[r²SCAN+rVV10] orthorhombic bismuth chloride (BiCl3) (#62): density = 5.04 g/cc, cohesive energy (E_coh) = 2.84 eV/atom; vs observed: BiCl3 (Pna21): cohesive energy 951.2 kJ/mol (298 K, enthalpy of atomisation at 298.15 K); BiCl3 (phase not stated): density 4.75 g/cm³ (298 K)
[r²SCAN+rVV10] orthorhombic rubidium lead bromide (RbPbBr3) (#62): magnetic moment per atom = 0.0 μB/atom
[DFT-PBE] tetragonal Ba5Si3 (#140): mean atomic volume = 37 Å³/atom; vs observed: Ba5Si3 (P4/ncc): volume 36.84 Å³/atom (298 K, diffraction)
[DFT-r2SCAN] tetragonal UMg2Pt2 (#139) (remark: the magnetic order is undecided): magnetic moment per atom = 0.5 μB/atom
[DFT-r2SCAN] MnP-type FeAs (Pnma): largest atomic magnetic moment = 2.03 μ_B, μ_0M = 0.00 T, modulus of the electron spin polarization P(E_F) = 0.0 %, energy by which FM order is favored over the best competing order = -148 meV per magnetic atom; vs observed: ordered moment 0.5 μB (MnP type, for Fe, double-helical spin order)
[DFT-HSE06] rhombohedral TlBiCl6 (#146): theoretical smallest direct gap = 3.16 eV
[DFT-HSE06] tetragonal TlAl3P2S2 (#119): theoretical electronic band gap = 2.5 eV
[DFT-PBE] tetragonal KCu4S3 (#123): density = 4.53 g/cc, formation energy with respect to competing phases = 34 meV/atom, cohesive energy (E_coh) = 3.43 eV/atom, total density of states (TDOS) at E_F = 0.46 per eV per atom; vs observed: density 4.565 g/cm³ (tetragonal, X-ray density)